DFT results

TiMo2 [P-3m1] by DFT (PBE) → lowest optical phonon frequency at Γ (imaginary shown as negative) 188.8 cm^-1
magnesium metastannate [R3c], -2% axial strain in the [0001] direction by rigid-ion Morse (force field) → lowest optical phonon frequency at Γ (imaginary shown as negative) 188.7 cm^-1
MnPb3Se2Te2 [Pm] by SevenNet-0 (machine-learned potential) (remark: not the ground state) → lowest optical phonon frequency at Γ (imaginary shown as negative) 20.67 cm^-1
Li2BiNbO6 [R-3] by PET-OMAD-S (machine-learned potential) → lowest optical phonon frequency at Γ (imaginary shown as negative) 126.5 cm^-1
ZnSnN2 [R3m] by AM05 → lowest optical phonon frequency at Γ (imaginary shown as negative) 85.22 cm^-1
Sc2PBr [P4/mmm], pressure: 4 GPa by DFT (PBE) → lowest optical phonon frequency at Γ (imaginary shown as negative) 75.56 cm^-1
cubic zinc sulfide, +1% axial strain in the [111] direction by DFT (PBEsol) → lowest optical phonon frequency at Γ (imaginary shown as negative) 275.9 cm^-1, ⟨ε_∞⟩ 6.068, isotropically averaged refractive index n(λ → ∞) 2.463, signed birefringence (n_ε − n_ω) 0.016 [measured: unstrained ZnS (cubic, F-43m): electronic permittivity = 5.13; unstrained ZnS (wurtzite, P63mc): size of the birefringence = 0.02; unstrained ZnS (zincblende, F-43m): refractive index = 2.4 (300 K)]
BiTeCl [P63mc], +4.5% biaxial strain in the (0001) plane by PBE+D3(BJ) → lowest optical phonon frequency at Γ (imaginary shown as negative) 22.08 cm^-1
spinel germanium nitride by DFT (PBEsol) → lowest optical phonon frequency at Γ (imaginary shown as negative) 150.0 cm^-1, ⟨ε_∞⟩ 6.861, isotropically averaged refractive index n(λ → ∞) 2.619, signed birefringence (n_ε − n_ω) 0.000 [measured: refractive index = 2.4 (Brillouin scattering combined with laser ultrasonics)]
Li4AgI5 [I4/mmm] by PET-MAD-S 1.6 (machine-learned potential) → lowest optical phonon frequency at Γ (imaginary shown as negative) 30.19 cm^-1
MgB2Br8 [P-3m1] by PET-OMat-S+D3(BJ) (machine-learned potential) → lowest optical phonon frequency at Γ (imaginary shown as negative) -49.67 cm^-1
Y2Sc2InN5 [R3m] by PET-OMat-S (machine-learned potential) → lowest optical phonon frequency at Γ (imaginary shown as negative) 81.73 cm^-1
TaTiN2 [Imm2] by MACE-MPA-0 (machine-learned potential) → lowest optical phonon frequency at Γ (imaginary shown as negative) 138.3 cm^-1
TlAlSb2 [P-4m2] by DFT (PBEsol) → lowest optical phonon frequency at Γ (imaginary shown as negative) 34.52 cm^-1
Ag11CuSn4 [Amm2] by PET-OMat-S (machine-learned potential) → lowest optical phonon frequency at Γ (imaginary shown as negative) 34.78 cm^-1
molybdenum disulfide, atomically thin sheet, -0.8% in-plane uniaxial strain perpendicular to the shortest lattice vector by DFT (PBE) → lowest optical phonon frequency at Γ (imaginary shown as negative) 276.3 cm^-1
ruthenium by GFN1-xTB (tight binding) → lowest optical phonon frequency at Γ (imaginary shown as negative) 157.8 cm^-1
KLaHf2O6 [Amm2], started as Amm2 by MACE-MPA-0 (machine-learned potential) → lowest optical phonon frequency at Γ (imaginary shown as negative) -30.76 cm^-1
GaAlAs2 [P3m1] by DFT (PBE) → lowest optical phonon frequency at Γ (imaginary shown as negative) 63.40 cm^-1
AgCu2Al [R-3m] by PET-MAD-S 1.6 (machine-learned potential) → lowest optical phonon frequency at Γ (imaginary shown as negative) 73.07 cm^-1
Sn3Ge2C [P3m1] by PET-OMat-S (machine-learned potential) → lowest optical phonon frequency at Γ (imaginary shown as negative) 27.61 cm^-1
MnCuCoNi5 [Pmmm] by SevenNet-0 (machine-learned potential) → lowest optical phonon frequency at Γ (imaginary shown as negative) 94.78 cm^-1
silver tetrafluoroborate [Cmcm], same cell size and shape as NaBF4 by DFT (PBEsol) → lowest optical phonon frequency at Γ (imaginary shown as negative) -28.58 cm^-1, ⟨ε_∞⟩ 2.327, isotropically averaged refractive index n(λ → ∞) 1.526
CuCoTiO4 [Imma] by PET-OMAD-S (machine-learned potential) → lowest optical phonon frequency at Γ (imaginary shown as negative) -57.43 cm^-1
Nb2CGe [P63/mmc], on the lattice of Nb2CIn by DFT (PBEsol) → lowest optical phonon frequency at Γ (imaginary shown as negative) 50.04 cm^-1
AlInGa2O6 [Cm] by MACE-MPA-0 (machine-learned potential) → lowest optical phonon frequency at Γ (imaginary shown as negative) 82.47 cm^-1
Bi2TiAlO6 [P4/mmm] by DFT (PBEsol) → lowest optical phonon frequency at Γ (imaginary shown as negative) -159.6 cm^-1
CaLa2Ti [P-3m1] by optB88-vdW → lowest optical phonon frequency at Γ (imaginary shown as negative) -30.26 cm^-1
cubic strontium disilicide by DFT (PBEsol) → lowest optical phonon frequency at Γ (imaginary shown as negative) 61.99 cm^-1
InAlNSb [R3m] by DFT-LDA → lowest optical phonon frequency at Γ (imaginary shown as negative) 67.08 cm^-1
cubic lanthanum aluminate [Pm-3m], +4.5% (111) biaxial strain by PET-MAD-S 1.6 (machine-learned potential) → lowest optical phonon frequency at Γ (imaginary shown as negative) 58.74 cm^-1
1T-tantalum disulfide, -1% axial strain in the [1-100] direction by DFT-LDA → lowest optical phonon frequency at Γ (imaginary shown as negative) 231.8 cm^-1